Computed values

We ran DFT (PBEsol) on SrCo2P2 (space group I4/mmm) (uniaxial strain ε = +0.8% along [001]) and found that its magnetic moment is 0.12 μB/atom.
When Cs3CuF5 (space group P4/mbm) (uniaxial strain ε = +1.5% along [110]) is calculated with PBEsol+U, the magnetic moment is 0.11 μB/atom.
When SrFe2HfO6 (space group R3) is calculated with mBJ, the magnetic moment is 0.00 μB/atom.
We ran DFT (PBEsol) on an atomically thin sheet of VSSe and found that its magnetic moment is 0.29 μB/atom.
We ran PBE+U on MnO2 (space group Pa-3) (AFM stacking of FM (001) layers) and found that its magnetic moment is 0.00 μB/atom.
We ran DFT (r2SCAN) on TaVO4 (space group Cmmm) (at 5 GPa) and found that its magnetic moment is 0.33 μB/atom.
We ran LAK on VNb2N3 (space group Immm) and found that its magnetic moment is 0.27 μB/atom.
When MgMnC2O6 (space group R-3) is calculated with optB88-vdW+U, the magnetic moment is 0.50 μB/atom.
We ran DFT (LDA) on Fe3Co (space group Cmmm) (-1.5% uniaxial strain along [010]) and found that its magnetic moment is 2.26 μB/atom. Experimentally, unstrained Fe0.75Co0.25 (alloy, Im-3m) has a saturation moment per atom of 2.45 μB (magnetization).
We ran DFT (LDA) on SrCaZrVO6 (space group Pmmm) and found that its magnetic moment is 0.09 μB/atom.
When an atomically thin sheet of MnBiSbTe4 is calculated with DFT (PBEsol), the magnetic moment is 0.71 μB/atom.
We ran DFT (PBEsol) on CaMnSn (space group P4/nmm) (remark: not the ground state) and found that its magnetic moment is 1.23 μB/atom.